{"formula": "Pt2Si3", "sg": "P6_3/mmc", "case": "P = 12 GPa", "xc": "r2SCAN", "length of lattice vector a [angstrom]": 3.827, "c lattice constant [angstrom]": 11.84, "crystal density [g/cm³]": 10.49, "average nearest-neighbor distance ⟨dNN⟩ [angstrom]": 2.417, "shortest Pt nearest-neighbour distance [angstrom]": 2.377, "distance from platinum to the furthest atom in its first coordination sphere [angstrom]": 2.658, "measured": "Pt2Si3 (P63/mmc): a = 3.841, c = 11.924 Å (film, X-ray diffraction)"}
{"formula": "Zn2HgCdS4", "sg": "Aem2", "xc": "Stillinger-Weber (force field)", "G_VRH [GPa]": 27.33, "E_VRH [GPa]": 72.75, "frequency of the highest optical mode at Γ in the computed cell [1/cm]": 451.7, "total energy with respect to the I-4-ordered phase [meV/atom]": 1.616, "Poisson's ratio (Voigt–Reuss–Hill average)": 0.331, "aggregate compressional wave velocity VP [km/s]": 4.506}
{"formula": "TaNa3SeTe3", "sg": "R3m", "xc": "HSE06", "computed direct band gap [eV]": 1.428}
{"formula": "hexagonal europium trichloride", "xc": "HSE06", "largest on-site spin moment [Bohr magnetons]": 5.956}
{"formula": "TiNb2Sr3O9", "sg": "P-3m1", "xc": "MACE-MPA-0 (machine-learned potential)", "remark": "without LO-TO splitting", "highest-frequency Γ mode without LO–TO splitting [1/cm]": 663}
{"formula": "AlZn7Ba2", "sg": "P-4m2", "xc": "r2SCAN+D3(BJ)", "remark": "doubtful: it includes the strain energy of another functional's geometry", "formation energy per atom [eV per atom]": -0.2}
{"formula": "Sn2Si4C5Ge", "sg": "Pmm2", "case": "P = 5 GPa", "xc": "HISS", "cell volume per atom [A^3/atom]": 13}
{"formula": "Mg6S3Se2Te", "sg": "R3m", "xc": "PBEsol", "formation energy per atom [eV per atom]": -1.2}